DFT results

PET-OMat-S (machine-learned potential) run on In₃GaAl₂Sb₆ [P3m1, #156] (remark: without LO-TO splitting) finished: ω_max(Γ) = 301 cm^-1
GFN1-xTB (tight binding) run on Ga3PAs2 [P3m1] finished: mean atomic volume = 23.5 Å^3/atom
GGA-PBE run on MoWO6 [P4mm], -3.6% uniaxial strain along [110], other dimensions held (remark: doubtful: the cells may differ in a second way, such as a distortion that only some of them made, so their differences needn't come from the stated change) finished: average electron effective mass = 0.35 m_e
r2SCAN meta-GGA run on tantalum disilicide [P6/mmm, #191] finished: bulk elastic modulus = 175 GPa [experiment: TaSi2 (P6422): bulk modulus 192.5 GPa (295 K, resonant ultrasound spectroscopy)]
GGA-PBEsol run on lutetium orthoniobate [P4̄m2, #115] finished: harmonic average of the effective mass of holes over crystal directions = 1.446 m_e
DFT-LDA run on TiTaNb₂ [Pmmm, #47] finished: mean atomic volume = 16.7 Å^3/atom
GGA-PBEsol run on CsLiSnN₂ [P4̄m2, #115], under biaxial strain of -0.5% in the (001) plane finished: mean atomic volume = 18.9 Å^3/atom
GGA-PBE run on Er₂Nd₅Mn₈Si₁₀ [Cmmm, #65] finished: mean atomic volume = 18.1 Å^3/atom
GGA-PBE run on NaGdSSe [R3m, #160] finished: total magnetic moment per atom = 1.75 μ_B/atom
GGA-PBE run on BaTi₂SnO₆ [R32, #155], at 6 GPa finished: calculated electronic band gap = 1.35 eV
DFT-LDA run on TaSTe [R3m, #160] finished: mean atomic volume = 21.3 Å^3/atom
r2SCAN meta-GGA run on W2V2SeTe7 [P3m1], on the lattice of W2Mo2SeTe7 finished: largest single-site spin moment (m_max) = 1.175 μB
PBE0@PBE run on SiGe₅ [P2₁, #4] finished: calculated Eg^dir = 1.784 eV
DFT-LDA run on fcc calcium metal, at 4 GPa finished: electronic DOS in a window of about ±0.2 eV centered on the Fermi energy = 0.924 states/eV per atom, Fermi velocity averaged over the Fermi surface = 2.584 10⁵ m/s
GGA-PBE run on infinite-layer SrFeO2 [P4/mmm], spins alternating (100) planes finished: mass per unit volume = 5.323 g/cc, mean nearest-neighbour distance = 2.120 angstrom
GGA-PBEsol run on PbCaNb₂O₆ [P4/mmm, #123] finished: E_f = -2.44 eV atom⁻¹